Calculated properties

When the (110) surface plane of Z-phase CrNNb (4.2 Å film) is calculated with DFT (PBEsol), the specific surface energy is 2.24 J/m^2.

When Ca2O6PbZr [R3] is calculated with DFT (PBEsol), the electron effective mass is 0.72 m₀.

When the (010) surface plane of LaO4Sr [Cm] (6.1 Å film) is calculated with DFT (r2SCAN), the electron work function is 4.35 eV.

When S incorporated on the O sublattice (SO) in CrO2Sn [R-3m] (1 in 14) is calculated with r2SCAN+rVV10, the electronic density of states near the Fermi level (within about 0.4 eV) is 0.123 states/eV per atom, the spin polarization near the Fermi level is 2.72 %, the net spin magnetic moment per cell is 20.71 Bohr magnetons and the highest spin magnetic moment among all atomic sites is 2.620 Bohr magnetons.

We ran rMS-RPBEl on the (110) surface of Zr3TaSi2 [Fmm2] (6.8 Å film) and found that its electron work function is 3.19 eV.

We ran DFT (r2SCAN) on the (101) surface plane of Cu3O6Sr2Y [P4/mmm] (3.6 Å film) and found that its electron work function is 4.30 eV.

When Hg substituting for Cd in wurtzite-stannite Cu2CdGeS4 [Pmn21] (1 in 4) is calculated with DFT (r2SCAN), the lattice parameter a is 7.700 Å, the lattice parameter b is 6.538 Å, the c lattice constant is 6.299 Å, the average of the 4 shortest interatomic distances from the doping site is 2.571 Å and the volumetric strain based on volume per atom is 0.141 %.

We ran r2SCANh on a neutral Se vacancy (next to 3 Ca, 2 Mn and 1 Sn) in Ca2MnSnSe4 [P2/m] (32-atom cell) and found that its calculated largest gap near E_F is 0.915 eV, its calculated E_LUMO − E_HOMO is 0.915 eV, its net spin magnetic moment per cell is 20 Bohr magnetons and its highest spin magnetic moment among all atomic sites is 4.674 Bohr magnetons.

We ran DFT (LDA) on the (11-20) surface plane of ordered AlP0.25As0.75 [P3m1] (6.0 Å film) and found that its ionisation energy is 5.63 eV.

We ran DFT (PBEsol) on BaN2Zr [I-42d] and found that its calculated largest gap near E_F is 2.188 eV and its calculated E_LUMO − E_HOMO is 2.188 eV. Measurements on BaN2Zr (P4/nmm) find a band gap of 1.97 eV (polycrystal, optical absorption edge).

When I substituting for Te in KYTe2 [R-3m] (1 in 14) is calculated with SevenNet-0+D3(BJ) (machine-learned potential), the ΔE_sub is -0.68 eV.

When Fe2Ni2PdPt2 [C2/m] is calculated with r2SCAN+rVV10, the electronic density of states near the Fermi level (within about 0.2 eV) is 0.764 states/eV per atom, the spin polarization near the Fermi level is -64.81 % and the highest spin magnetic moment among all atomic sites is 3.203 Bohr magnetons.

When BeTlBr3 [C2/m] is calculated with hybrid DFT (HSE06), the volume is 32.2 Å³ per atom.

When CuBSTe [I212121] is calculated with DFT (r2SCAN), the bulk modulus K is 88 GPa.

We ran DD-RSH-CAM on a neutral Zn-on-Mg antisite defect (ZnMg) in ordered Mg0.25Zn0.75O [Cmmm] (32-atom cell) and found that its calculated largest gap near E_F is 4.308 eV and its calculated E_LUMO − E_HOMO is 4.308 eV. Experiment gives Mg0.25Zn0.75O (alloy, wurtzite, P63mc) a band gap of 3.8 eV (film, 300 K, optical absorption).

When ordered YTe0.5Se0.5 [P4mm] is calculated with OFR2, the calculated energy gap is 0.00 eV.

We ran DFT (r2SCAN) on the (001) surface plane of In2PdSc [Cmcm] (10.9 Å film) and found that its mean nearest-neighbour (NN) spacing is 2.793 Å, its vertical distance between the film's topmost and bottommost nuclei is 9.992 Å and its smallest interatomic separation is 2.684 Å.

When Ag7AuCu [P312] is calculated with DFT (r2SCAN), the electronic density of states near the Fermi level (within about 0.4 eV) is 0.242 states/eV per atom, the Voigt–Reuss–Hill shear modulus is 27.23 GPa, the Hill Young's modulus E_H is 75.61 GPa, the Au2Ag7–Cu2Ag7 mixing energy (P-31m endmembers as reference) is -7.290 meV/atom, the Poisson's ratio from the Hill-averaged bulk and shear moduli is 0.389 and the polycrystalline P-wave velocity is 3.650 km s⁻¹.

We ran DFT (PBEsol) on P incorporated on the Sb sublattice (PSb) (site 4 of 4) in ordered In0.75Al0.25Sb [R3m] (1 in 16) and found that its ΔE_sub is -0.08 eV.

We ran rMS-RPBEl on Ge incorporated on the C sublattice (GeC) in C2MoTa [P-3m1] (1 in 18) and found that its electronic density of states near the Fermi level (within about 0.4 eV) is 0.508 states/eV per atom.

We ran DFT (r2SCAN) on the (11-20) surface of RhAl3 [P63/mmc] (4.3 Å film) (remark: doubtful) and found that its electronic density of states near the Fermi level (within about 0.2 eV) is 0.323 states/eV per atom.

When Al3AuIr2Zr3 [P-62m] is calculated with PET-MAD-S 1.6 (machine-learned potential), the volume is 17.7 Å³ per atom.

We ran BLYP on the (001) surface of RhPt2Pd8 [C2/m] (17.7 Å film) (remark: doubtful: it includes the strain energy of another functional's geometry) and found that its specific surface energy is 1.30 J/m^2.

We ran HSEsol on HgMgS3Zn [Imm2] and found that its calculated minimum vertical band gap is 2.142 eV.